First-principles data

Fe8C (No. 139) by r²SCAN => formation energy 0.05 eV/atom
Na3Ru4P4 (No. 139) by r²SCAN => formation energy -0.70 eV/atom
Sc2TcO5 (No. 12) by r²SCAN => total magnetic moment per atom 0.00 Bohr magnetons per atom
KLaNbMoO6 (No. 15) by r²SCAN => formation energy -2.81 eV/atom
Pb2MnTiO6 (No. 107) by r²SCAN => average volume per atom 11.8 A^3/atom
ReCoB (No. 189) by r²SCAN => average volume per atom 9.9 A^3/atom; vs expt.: ReCoB (Pnma): volume = 9.94 Å³/atom (diffraction)
Dy2CoMnO6 (No. 11) by r²SCAN => D_calc 8.20 g cm⁻³, decomposition energy (negative if stable) 19 meV/atom
α-CdSO4 (Pmn21) by HSE06 => calculated minimum direct band gap 5.69 eV
Zn(CN)2 (P-43m) by r²SCAN => total magnetic moment per atom 0.00 Bohr magnetons per atom
Cs2TlMoF6 (No. 225) by r2SCAN+U => D_calc 5.40 g cm⁻³, decomposition energy (negative if stable) -41 meV/atom; vs expt.: density = 5.32 g/cm³ (elpasolite, powder)
Cd2P3I (No. 15) by r2SCAN+D4 => formation energy -0.33 eV/atom
BaCa2F6 (No. 15) by r²SCAN => average volume per atom 15.4 A^3/atom